A manganese atom occupying a nickel lattice site in CoNiSi4 [P4/mmm] (substitution level 1/4) was studied in PBE, where its unit-cell edge length a equals 3.805 Å, its unit-cell parameter c equals 5.409 Å, its average distance from the dopant site to its 8 nearest neighbors equals 2.331 Å and its atomic volume change ΔΩ/Ω_0 equals 0.429 %.
Within r²SCAN+D3(BJ), an antimony atom occupying a selenium lattice site (site 5 of 5) in Pt3SSe5 [Cm] (substitution level 1/15) is found to have a unit-cell edge length a of 12.14 Å, a cell length b of 3.719 Å, a unit-cell parameter c of 8.250 Å, an average distance from the dopant site to its 3 nearest neighbors of 2.648 Å and an atomic volume change ΔΩ/Ω_0 of -1.072 %.
Within PBEsol, Ni2GeSi [Pmm2] is found to have a unit-cell edge length a of 3.137 Å, a cell length b of 3.239 Å, a unit-cell parameter c of 4.751 Å, a calculated density of 7.502 g cm⁻³, a mean nearest-neighbour distance of 2.341 Å and a minimum interatomic distance of 2.310 Å.
Within PBEsol, LiGaSe2 [Pna21] is found to have a unit-cell edge length a of 6.879 Å, a cell length b of 8.284 Å and a unit-cell parameter c of 6.578 Å. Measurements on it find a = 6.832, b = 8.237, c = 6.535 Å (diffraction, on the paper's own axes).
Within r2SCAN, MgTiO3 [P-1] is found to have a unit-cell edge length a of 3.165 Å, a cell length b of 5.809 Å and a unit-cell parameter c of 6.573 Å.
A zirconium atom occupying a titanium lattice site in antiferrodistortive STO (substitution level 1/8) was studied in PBEsol, where its unit-cell edge length a equals 5.539 Å, its unit-cell parameter c equals 7.881 Å, its average distance from the dopant site to its 6 nearest neighbors equals 2.055 Å and its atomic volume change ΔΩ/Ω_0 equals 2.427 %.
Sr2ZrTiO6 [I4/m] was studied in PBEsol, where its unit-cell edge length a equals 5.611 Å and its unit-cell parameter c equals 8.079 Å.
Within PBEsol, Cs2RbI3 [I4/mmm] is found to have a unit-cell edge length a of 5.335 Å, a unit-cell parameter c of 22.57 Å, a calculated density of 3.783 g cm⁻³, a mean nearest-neighbour distance of 3.720 Å and a minimum interatomic distance of 3.677 Å.
Hg substituting for Ga (site 1 of 4) in Ga4Se3S [P3m1] (1 in 16) was studied in PBE+D3(BJ), where its unit-cell edge length a equals 3.767 Å, its unit-cell parameter c equals 15.46 Å, its average distance from the dopant site to its 4 nearest neighbors equals 2.615 Å and its atomic volume change ΔΩ/Ω_0 equals -0.312 %.
BC8 silicon was studied in PBE, where its unit-cell edge length a equals 6.659 Å, its calculated density equals 2.527 g cm⁻³, its mean nearest-neighbour distance equals 2.340 Å and its mean interatomic distance between silicon and its 4 nearest neighbouring atoms equals 2.382 Å. In the lab, Si (Ia-3) shows a = 6.636 Å (Si(III), cI16, metastable phase made under pressure) and a density of 2.559 g/cm³ (Si-III (gamma), cubic, metastable, after pressure release).
An arsenic atom occupying a selenium lattice site (site 4 of 4) in TaSSe [P3m1] (with 6.25% arsenic) was studied in PBE+D3(BJ), where its unit-cell edge length a equals 3.361 Å, its unit-cell parameter c equals 24.61 Å, its average distance from the dopant site to its 3 nearest neighbors equals 2.625 Å and its atomic volume change ΔΩ/Ω_0 equals -0.285 %.
Within rVV10, WTe2 [R3m] is found to have a unit-cell edge length a of 3.602 Å, a unit-cell parameter c of 21.44 Å, a calculated density of 9.081 g cm⁻³, a mean nearest-neighbour distance of 2.768 Å and a mean interlayer distance of 7.146 Å. When WTe2 (Pmn21) is measured, the density is 9.4 g/cm³.
Within PBEsol, Ir2NiSi6 [I4/mmm] is found to have a unit-cell edge length a of 3.934 Å, a unit-cell parameter c of 16.84 Å, a calculated density of 7.793 g cm⁻³, a mean nearest-neighbour distance of 2.398 Å and a minimum interatomic distance of 2.359 Å.
Within PBE, a tin atom occupying a gallium lattice site (3-fold site) in LuCoGa5 [P4/mmm] (substitution level 1/20) is found to have a unit-cell edge length a of 4.221 Å, a unit-cell parameter c of 6.786 Å, an average distance from the dopant site to its 3 nearest neighbors of 2.607 Å and an atomic volume change ΔΩ/Ω_0 of 1.912 %.
Ga substituting for Ti in TiPtS4 [P-3m1] (1 in 4) was studied in PBE+D3(BJ), where its unit-cell edge length a equals 3.510 Å, its unit-cell parameter c equals 10.13 Å, its average distance from the dopant site to its 6 nearest neighbors equals 2.462 Å and its atomic volume change ΔΩ/Ω_0 equals -0.963 %.
NaAuO2 [C2/m] was studied in PBE, where its unit-cell edge length a equals 6.815 Å, its cell length b equals 3.076 Å, its unit-cell parameter c equals 6.255 Å, its calculated density equals 7.314 g cm⁻³, its mean nearest-neighbour distance equals 2.150 Å and its ∠(a, c) of the conventional cell equals 119.3 degrees.